HSE06 with spin-orbit coupling predicts that monoclinic Sr2Cu2ZrS5 (space group C2/m) has a calculated band gap of 0.91 eV.
r²SCAN+rVV10 gives tetragonal Cd4MnTe5 (space group I-4) a calculated band gap of 1.50 eV. Experiment gives Cd4MnTe5 (alloy, F-43m) a band gap of 1.72 eV (UV-visible-NIR absorption edge).